Computed values

When NH₄MnAs₃S₆ in R3, #146 is calculated with r²SCAN, the largest atomic moment is 4.31 μB, the magnetisation is 0.00 T and the lead of parallel spins over the best other order is -3 meV per magnetic atom. We ran PBE on Ta₂Eu₃O₃N₄ in I4/mmm, #139 and found that its largest atomic moment is 6.50 μB, its magnetisation is 1.32 T, its size of the spin polarisation at Fermi level is 100 % and its lead of parallel spins over the best other order is 8 meV per magnetic atom. We ran r2SCAN+U on Mn3CrO6 in C2/m (remark: the magnetic order is undecided) and found that its largest atomic moment is 3.97 μB, its magnetisation is 0.58 T and its lead of parallel spins over the best other order is -1 meV per magnetic atom. We ran r²SCAN on NbRuNa₂O₆ in Fm-3m, #225 and found that its largest atomic moment is 1.32 μB, its magnetisation is 0.00 T, its size of the spin polarisation at Fermi level is 0.0 % and its lead of parallel spins over the best other order is -179.1 meV per magnetic atom. When CoMoO₅P in Imma, #74 is calculated with r2SCAN+U, the largest atomic moment is 2.61 μB, the magnetisation is 0.00 T and the lead of parallel spins over the best other order is -148 meV per magnetic atom. When SrCrHO2 in Pmma is calculated with r²SCAN, the largest atomic moment is 2.19 μB, the magnetisation is 0.00 T and the lead of parallel spins over the best other order is -148 meV per magnetic atom. We ran r²SCAN on MnNaF₃ in P1, #1 (remark: the magnetic order is undecided) and found that its largest atomic moment is 4.23 μB, its magnetisation is 0.59 T and its lead of parallel spins over the best other order is -12.4 meV per magnetic atom. We ran r2SCAN+U on MnMg₂LiO₄ in Imma, #74 and found that its largest atomic moment is 3.72 μB, its magnetisation is 0.65 T, its size of the spin polarisation at Fermi level is 100 % and its lead of parallel spins over the best other order is 31 meV per magnetic atom. We ran r²SCAN on Z-phase NbCrN and found that its largest atomic moment is 1.33 μB, its magnetisation is 0.00 T, its size of the spin polarisation at Fermi level is 0.0 % and its lead of parallel spins over the best other order is -50 meV per magnetic atom. When Cs2Fe2O3Se in P63mc is calculated with r²SCAN, the largest atomic moment is 3.39 μB, the magnetisation is 0.00 T and the lead of parallel spins over the best other order is -546.6 meV per magnetic atom. When CeCoAl6 in P4/mmm is calculated with r²SCAN, the largest atomic moment is 0.83 μB, the magnetisation is 0.00 T, the size of the spin polarisation at Fermi level is 0.0 % and the lead of parallel spins over the best other order is -15 meV per magnetic atom. We ran r2SCAN+rVV10 on CrRb₂I₄ in Cmce, #64 (remark: the magnetic order is undecided) and found that its largest atomic moment is 3.74 μB, its magnetisation is 0.16 T and its lead of parallel spins over the best other order is 0.0 meV per magnetic atom. When ordered TiI₁.₅Cl₁.₅ in P-62m, #189 is calculated with r2SCAN+U, the largest atomic moment is 0.79 μB and the magnetisation is 0.00 T. We ran r2SCAN+U on FeSr₂O₄ in Cmce, #64 (remark: the magnetic order is undecided) and found that its largest atomic moment is 3.39 μB, its magnetisation is 0.50 T and its lead of parallel spins over the best other order is 1 meV per magnetic atom. In experiments on FeSr2O4 (I4/mmm), the ordered moment is 3.5 μB (for Fe, the largest in a cycloid that falls to 1.9 μB, at 1.8 K, by neutron diffraction, on a powder). When NiKO₂ in C2/m, #12 is calculated with r2SCAN+U (remark: the magnetic order is undecided), the largest atomic moment is 0.83 μB, the magnetisation is 0.17 T and the lead of parallel spins over the best other order is 0.0 meV per magnetic atom. When Sn₂FeF₇ in Cmcm, #63 is calculated with r2SCAN+U+rVV10, the largest atomic moment is 4.08 μB, the magnetisation is 0.00 T and the lead of parallel spins over the best other order is -29 meV per magnetic atom. We ran r2SCAN+rVV10 on U₂Sc₇S₁₀ in Pm, #6 and found that its largest atomic moment is 2.28 μB, its magnetisation is 0.00 T, its size of the spin polarisation at Fermi level is 0.0 % and its lead of parallel spins over the best other order is -14 meV per magnetic atom. We ran r²SCAN on NiPbF₆ in R-3, #148 and found that its largest atomic moment is 1.70 μB, its magnetisation is 0.00 T and its lead of parallel spins over the best other order is -5 meV per magnetic atom. We ran r²SCAN on Cr₂LiAs₂ in P-4m2, #115 and found that its largest atomic moment is 3.40 μB, its magnetisation is 0.83 T, its size of the spin polarisation at Fermi level is 100 % and its lead of parallel spins over the best other order is 220 meV per magnetic atom. When Co₂MnTaAs₂ in I-42d, #122 is calculated with PBE, the largest atomic moment is 3.48 μB, the magnetisation is 0.51 T, the size of the spin polarisation at Fermi level is 100 % and the lead of parallel spins over the best other order is 70 meV per magnetic atom. We ran PBE on Mn2CoRhP2 in P21/m and found that its largest atomic moment is 2.91 μB, its magnetisation is 0.96 T, its size of the spin polarisation at Fermi level is 29 % and its lead of parallel spins over the best other order is 114 meV per magnetic atom. When WMoI2Br4 in C2 is calculated with r2SCAN+U, the largest atomic moment is 2.28 μB, the magnetisation is 0.00 T and the lead of parallel spins over the best other order is -130 meV per magnetic atom. When Fe3GeH in Pm-3m is calculated with r²SCAN, the largest atomic moment is 2.47 μB, the magnetisation is 1.79 T, the size of the spin polarisation at Fermi level is 41 % and the lead of parallel spins over the best other order is 31 meV per magnetic atom. When VNiLiF₇ in C222₁, #20 is calculated with r2SCAN+U, the largest atomic moment is 1.72 μB, the magnetisation is 0.00 T and the lead of parallel spins over the best other order is -8 meV per magnetic atom. We ran r2SCAN+U on MoV₃Lu₄O₁₄ in R-3m, #166 and found that its largest atomic moment is 1.09 μB, its magnetisation is 0.23 T and its lead of parallel spins over the best other order is 8 meV per magnetic atom. When UPSe in P4/nmm is calculated with r²SCAN, the largest atomic moment is 1.97 μB and the magnetisation is 0.36 T. In the lab, it shows an ordered moment of 1.35 μB (for U, 4 K, neutron powder diffraction). In the lab, UPSe (I4/mmm) shows a saturation moment per atom of 0.3433 μB (5 K, spontaneous moment from easy-axis magnetisation). When Cs2MnP2 in Ibam is calculated with r²SCAN, the largest atomic moment is 3.11 μB, the magnetisation is 0.21 T, the size of the spin polarisation at Fermi level is 98 % and the lead of parallel spins over the best other order is 0.0 meV per magnetic atom. We ran r2SCAN+U on Cr₂BO₃F₃ in P2/c, #13 and found that its largest atomic moment is 2.43 μB, its magnetisation is 0.41 T and its lead of parallel spins over the best other order is -2 meV per magnetic atom. We ran r²SCAN on Fe₂Se₅ in Cmm2, #35 and found that its largest atomic moment is 3.20 μB, its magnetisation is 0.00 T, its size of the spin polarisation at Fermi level is 0.0 % and its lead of parallel spins over the best other order is -444 meV per magnetic atom. When Zn₂Ni₃CoP₂ in Pm, #6 is calculated with r²SCAN, the largest atomic moment is 0.57 μB, the magnetisation is 0.05 T, the size of the spin polarisation at Fermi level is 5 % and the lead of parallel spins over the best other order is 2 meV per magnetic atom. When Ru₂EuGe₂ in I4/mmm, #139 is calculated with r²SCAN, the largest atomic moment is 6.75 μB, the magnetisation is 0.87 T, the size of the spin polarisation at Fermi level is 50 % and the lead of parallel spins over the best other order is 18 meV per magnetic atom. We ran r2SCAN+U on CrMnLu₂O₇ in Imma, #74 and found that its largest atomic moment is 2.72 μB, its magnetisation is 0.49 T and its lead of parallel spins over the best other order is 11 meV per magnetic atom.